Computed values

Ga2SeTe2 [R-3m] by rVV10 => bulk modulus B0 42 GPa [measured: Ga2SeTe2 (defect zincblende, semi-periodic 2D vacancy structures, F-43m): bulk modulus = 40.5 GPa (powder, 300 K, high-pressure X-ray diffraction in diamond anvil cell)]
Ga₄BP₅ [I-4m2, tetragonal] by AM05 => atomic volume 18.5 Å³ per atom
intermetallic MnCoNi₄ [Pmmm, orthorhombic] by MEAM (force field) => GH 78.48 GPa, Young's modulus E in the Hill approximation 206.8 GPa, Poisson's ratio (Voigt–Reuss–Hill average) 0.318, aggregate compressional wave velocity VP 5.843 km/s, transverse wave speed cT in a polycrystalline solid 3.021 km/s, Debye temperature from elastic constants 449.8 K
ordered Al₀.₂₅In₀.₇₅S [C2/m, monoclinic], Cm atomic arrangement with 0% mixed pairs by r2SCAN (remark: doubtful: it includes the strain energy of another functional's geometry) => E_f -0.75 eV atom⁻¹
Ti₃SbO₂ [P-3m1, trigonal], under an applied pressure of 9 GPa by SOGGA11 => atomic volume 12.6 Å³ per atom
RbPdAu3C6N6 [P312], on the lattice of KPdAu3C6N6 by vdW-DF3-opt2 (remark: doubtful: the average over energy may be far from the value at the Fermi level itself, and can even change the other way) => DOS near EF (about ±0.4 eV) 0.330 states/eV per atom
Hg₂ZnSeTe₂ [P3m1, trigonal], under an applied pressure of 4 GPa by r2SCAN (remark: doubtful) => extinction coefficient κ (λ = 589 nm) 0.876
intermetallic Au₇Al₃ [C2/m, monoclinic] by MS1 => DOS near EF (about ±0.2 eV) 0.231 states/eV per atom
gallium bismuth sulfide GaBiS [C2/m, monoclinic], (100)-plane biaxial strain: -0.5% by HSE06+D3 => calculated minimum direct energy gap 0.754 eV, energy difference ΔE with respect to the unstrained lattice 0.301 meV per atom, mean in-plane stress (negative in compression) -0.282 GPa
intermetallic ScAg₅ [C2/m, monoclinic], (010)-plane biaxial strain: +1% by PBEsol => calculated energy band gap 0.00 eV
wurtz-stannite AgCd₂GaS₄, ε_[001] = -2.4%, uniaxial by PBEsol+D3(BJ) => hole conductivity effective mass (directional harmonic mean) 0.424 m_e
Ca₄H₆BrCl [C2/m, monoclinic], ε_[010] = +1.5%, uniaxial by HSE06 => first-shell Cl bond distance (max.) 3.345 Å, avg. transverse strain εT -0.393 %
Sc5CuSe6S2 [R3m], +1% biaxial strain in the (0001) plane, other dimensions held by CHGNet 0.3.0+D3(BJ) (machine-learned potential) => energy difference ΔE with respect to the unstrained lattice 1.695 meV per atom, mean in-plane stress (negative in compression) 1.227 GPa
Ca₂TiS₂Se₂ [I4/mmm, tetragonal] by r2SCAN => atomic volume 23.3 Å³ per atom
intermetallic Nb₂V₂Pt [Cm, monoclinic] by TASK => DOS near EF (about ±0.4 eV) 1.025 states/eV per atom
Ir3Rh3Pt2Al8 [Fmm2], Fmm2 order with 71% unlike pairs by HSE06 => DOS near EF (about ±0.4 eV) 0.204 states/eV per atom